DFT results

orthorhombic CdMgO4Zn2 (Amm2, No. 38), -0.75% uniaxial strain along [010] by GGA-PBE -> V/N 14 Å³ per atom
cubic Mg4N4Zr (P-43m, No. 215), +0.5% biaxial strain in the (001) plane by PET-OMAD-S (machine-learned potential) -> V/N 13 Å³ per atom
hexagonal Hf2MoN4Zr (P-6m2, No. 187), P-6m2 order with 14% unlike pairs by PET-OMAD-S (machine-learned potential) -> V/N 11 Å³ per atom
CoNiCu2 (Pmm2), +1.5% uniaxial strain along [001] by EAM (force field) -> V/N 12 Å³ per atom
rhombohedral C2NbSi (R3m, No. 160) by PET-OMAD-S (machine-learned potential) -> V/N 12 Å³ per atom
trigonal Te (P3121), +1% uniaxial strain along [11-20] by PBE+D3(BJ) -> V/N 32 Å³ per atom [observed: unstrained Te (P3121): volume 34.00 Å³/atom (diffraction)]
trigonal As3Ga4P (P3m1, No. 156), at 4.5 GPa by GFN1-xTB (tight binding) -> V/N 22 Å³ per atom
Zn2NiO3 (P-3m1), -3% biaxial strain in the (0001) plane by rigid-ion Morse (force field) -> V/N 9 Å³ per atom
cubic Ag12GdNi (Fm-3c, No. 226) by PBE+U -> V/N 19 Å³ per atom
rock-salt AlSb (Fm-3m) by PET-OMat-S (machine-learned potential) -> V/N 24 Å³ per atom [observed: AlSb (F-43m): volume 28.86 Å³/atom (diffraction)]
trigonal O3ScY (P3m1, No. 156) by SevenNet-l3i5 (machine-learned potential) -> V/N 13 Å³ per atom
orthorhombic HfPb3S9Ti2 (Cmmm, No. 65) by r²SCAN -> V/N 23 Å³ per atom
tetragonal Hg2Mn3O5 (I4/mmm, No. 139) by MACE-MPA-0 (machine-learned potential) -> V/N 15 Å³ per atom
tetragonal O4TaY (P-4m2, No. 115) by PET-OMAD-S (machine-learned potential) -> V/N 11 Å³ per atom [observed: O4TaY (P2/c): volume 12.21 Å³/atom (diffraction)]
tetragonal MgO2Zn (P4/mmm, No. 123), +2% biaxial strain in the (001) plane by rigid-ion Morse (force field) -> V/N 10 Å³ per atom
Sc3InN4 (C2/m), at 4.5 GPa by GGA-PBE -> V/N 12 Å³ per atom
cubic La2NiO6Sn (Fm-3m, No. 225), at 10 GPa by PET-OMat-S (machine-learned potential) -> V/N 12 Å³ per atom
CuAu-ordered AsGa2Sb (P-4m2, No. 115) by LDA -> V/N 25 Å³ per atom
orthorhombic InLaO3, +1% biaxial strain in the (001) plane by PET-MAD-S 1.6 (machine-learned potential) -> V/N 14 Å³ per atom [observed: unstrained InLaO3 (Pnma): volume 13.97 Å³/atom (295 K, diffraction)]
orthorhombic Hf3N4Zr (Cmmm, No. 65), -0.75% biaxial strain in the (001) plane by MACE-MPA-0 (machine-learned potential) -> V/N 12 Å³ per atom
rhombohedral MgS4SeZn4 (R3m, No. 160) by MACE-MPA-0 (machine-learned potential) -> V/N 22 Å³ per atom
hexagonal AlMn2P3 (P-6m2, No. 187), at 9 GPa by GGA-PBEsol -> V/N 13 Å³ per atom
orthorhombic Al4Ba2Co2Pd3 (Cmce, No. 64) by GGA-PBE -> V/N 20 Å³ per atom
orthorhombic BiNbO6Sn2 (Amm2, No. 38) by r2SCAN+rVV10 -> V/N 16 Å³ per atom
orthorhombic GePt2Si (Pmc21, No. 26) by GGA-PBE -> V/N 16 Å³ per atom
tetragonal CdS2Te2Zn3 (P4/mmm, No. 123) by PET-MAD-S 1.6 (machine-learned potential) -> V/N 21 Å³ per atom
CaSnO3 (R3m), at 16 GPa by CHGNet 0.3.0 (machine-learned potential) -> V/N 12 Å³ per atom [observed: CaSnO3 (Pm-3m) at ambient pressure: volume 10.97 Å³/atom (diffraction)]
vacancy-ordered double perovskite Cs2SnCl6 (Fm-3m) by LDA -> V/N 28 Å³ per atom [observed: volume 30.77 Å³/atom (diffraction)]
tetragonal AlBiPd4Y4 (P4/m, No. 83), -1.5% uniaxial strain along [100] by MACE-MPA-0 (machine-learned potential) -> V/N 23 Å³ per atom
monoclinic Cr2O7Ti2 (C2/m, No. 12) by PBE+U -> V/N 13 Å³ per atom
monoclinic Al2Cu3O6Y (C2/m, No. 12) by MACE-MPA-0+D3(BJ) (machine-learned potential) -> V/N 12 Å³ per atom
willemite-II N4Si3 (I-43d, No. 220) by AM05 -> V/N 10 Å³ per atom [observed: N4Si3 (P63/m): volume 10.40 Å³/atom (295 K, diffraction)]